Computed values

At the DFT-r2SCAN level, tetragonal Ga3Pt4Sr2Ge (P-4m2) shows a plasma frequency of 4.45 eV, an RMS Fermi velocity of 5.76 ×10⁵ m/s, a ρλ of 15.2 ×10⁻¹⁶ Ω m², a min. plasma freq. of 2.71 eV, an ωp,max of 5.11 eV and a product of resistivity and electron mean free path along the most favourable axis of 11.8 ×10⁻¹⁶ Ω m².
At the DFT-r2SCAN level, monoclinic IrRu5 (Cm) shows an unscreened Drude ħω_p of 8.14 eV, a minimum unscreened plasma energy over polarizations of 7.60 eV, a position of the lowest plasmon resonance of 10.20 eV, a solar-weighted absorptance of an optically thick sample of 28 %, a visible light transmission (VLT) through a 10 nm film of 6 % and a spectral extent of optical hyperbolicity of 0.00 eV.
At the DFT-r2SCAN level, orthorhombic SnFeTi (Pnma) shows a Vzz at the Ti nucleus of -2.71 ×10²¹ V/m², an asymmetry parameter η of the Ti EFG tensor of 0.01, a magnitude of CQ(Ti) of 16.2 MHz, a highest NQR transition frequency for Ti of 3.47 MHz, a Vzz at the Fe nucleus of 5.89 ×10²¹ V/m² and an asymmetry parameter η of the Fe EFG tensor of 0.10.
At the DFT-r2SCAN level, monoclinic HfSc5N6 (C2/m) shows a spectral extent of optical hyperbolicity of 0.00 eV and an interband ε2 averaged over 800–2500 nm of 0.23.
At the DFT-r2SCAN level, tetragonal CmIn (P4/mmm) shows a V/N of 27 Å3/atom.
According to r2SCAN+U, monoclinic TiInTlF6 (Cm) has a ⟨V_Bader⟩(Tl) of 27.9 Å^3, a ⟨V_Bader⟩(In) of 26.2 Å^3, a ⟨V_Bader⟩(Ti) of 6.5 Å^3 and a ⟨V_Bader⟩(F) of 14.5 Å^3.
According to DFT-r2SCAN, orthorhombic IrGe (Pnma) (remark: metallic, and in good metals electrons carry most of the heat) has a κel at 300 K from the Wiedemann–Franz relation of 21 W/mK, a Pugh's ductility index (B/G) of 2.72, a longitudinal sound velocity of 4.43 km/s, a shear sound velocity of 2.20 km/s, a Debye-averaged speed of sound of 2.47 km/s, a Debye temp. of 294 K and an amorphous limit of the lattice thermal conductivity of 0.79 W/mK. In the lab, it shows a Debye temperature of 160 K (polycrystal, calorimetric, T^3 term of normal-state low-temperature heat capacity).
At the r2SCAN+rVV10 level, monoclinic Tl5Ag3P4S12 (C2/c) shows a formation energy from the elements of -0.4 eV/atom.
According to DFT-r2SCAN, Cd(HF)(AsF6)2 (P21/c) has a Cd 4d orbital occupancy per atom of 10, a DOS-weighted average of E − E_VBM over occupied Cd 4d states of -4.58 eV, an As 4s orbital occupancy per atom of 0.6, a DOS-weighted average of E − E_VBM over occupied As 4s states of -8.54 eV, an As 4p orbital occupancy per atom of 0.9 and a DOS-weighted average of E − E_VBM over occupied As 4p states of -4.62 eV.
According to DFT-r2SCAN, cubic VInSr2O6 (Fm-3m) has an In 5s orbital occupancy per atom of 0.5, a DOS-weighted average of E − E_VBM over occupied In 5s states of -5.82 eV, an In 5p orbital occupancy per atom of 0.7, a DOS-weighted average of E − E_VBM over occupied In 5p states of -3.63 eV, a V 3d orbital occupancy per atom of 2.8 and a DOS-weighted average of E − E_VBM over occupied V 3d states of -3.77 eV.
At the DFT-r2SCAN level, monoclinic Ca4GdO10B3 (Cm) shows a net magnetization of 0.0 Bohr magnetons per atom.
According to DFT-r2SCAN, HfMnRuIr (F-43m) has a saturation magnetisation μ_0M_s of 0.80 T and an electron spin polarisation at εF of 82 %.
According to DFT-r2SCAN, tetragonal SnInPd2Sr (P4/nmm) has a Vzz at the Sr nucleus of 1.34 ×10²¹ V/m², an asymmetry parameter η of the Sr EFG tensor of 0.00, a magnitude of CQ(Sr) of 9.92 MHz, a highest NQR transition frequency for Sr of 1.65 MHz, a Vzz at the In nucleus of -1.57 ×10²¹ V/m² and an asymmetry parameter η of the In EFG tensor of 0.00.
According to DFT-r2SCAN, monoclinic NiLa3C4 (C2/m) has a C 2p orbital occupancy per atom of 3.1 and a DOS-weighted average of E − EF over occupied C 2p states of -5.03 eV.
At the DFT-r2SCAN level, rhombohedral GaZnAu2Sc4 (R-3m) shows a Ga 4s orbital occupancy per atom of 1.3, a DOS-weighted average of E − EF over occupied Ga 4s states of -6.55 eV, a Ga 4p orbital occupancy per atom of 2.9 and a DOS-weighted average of E − EF over occupied Ga 4p states of -2.31 eV.
At the DFT-r2SCAN level, monoclinic HoSr2SbO6 (P2_1/c) shows an average QTAIM charge of Sr of 1.62 e, an average QTAIM charge of Ho of 2.17 e, an average QTAIM charge of Sb of 3.05 e and an average QTAIM charge of O of -1.41 e.
At the DFT-r2SCAN level, Mg3IrIn3 (P63/mmc) shows a calculated band gap with SOC of 0.00 eV.
According to DFT-r2SCAN, monoclinic CuPd8Ni2 (C2/m) has a shortest Ni–Pd distance of 2.60 Å, a shortest Pd–Cu distance of 2.66 Å and a Pd–Pd nearest-neighbor distance of 2.68 Å.
At the r2SCAN+U level, rhombohedral FeAg7F12 (R-3) shows a Vzz at the Fe nucleus of 1.76 ×10²¹ V/m² and an asymmetry parameter η of the Fe EFG tensor of 0.00.
At the r2SCAN + SOC level, triclinic C21H15NO3 (P-1) shows a spin-orbit-induced spin splitting in the valence band of 0.00 meV, a valence-band spin-splitting constant of 0.00 eV Å, a spin splitting ΔCB of 0.00 meV and a conduction band spin splitting parameter αc of 0.00 eV Å.
According to r2SCAN+rVV10, orthorhombic ScLaSe3 (Pnma) has a shortest Sc–Se distance of 2.62 Å and a shortest La–Se distance of 3.10 Å.
At the r2SCAN+U+rVV10 level, orthorhombic Mn3Sb2O4I4 (Cmce) shows an electron mass parallel to the a-axis of 0.84 m_0, an electron effective mass along [001] of 2.7 m_0 and an effective mass of electrons along the crystallographic b axis of 21 m_0.
At the r2SCAN+rVV10 level, Sr2InPbP (P21/m) shows a L* (CIELAB colour) of 74, a color coordinate a* of -3, a CIELAB b* (+ yellow, − blue) of 5 and a C* (CIELAB color) of 6.
At the DFT-r2SCAN level, orthorhombic Zn2Ir2B (Cmcm) shows a calculated band gap with SOC of 0.00 eV.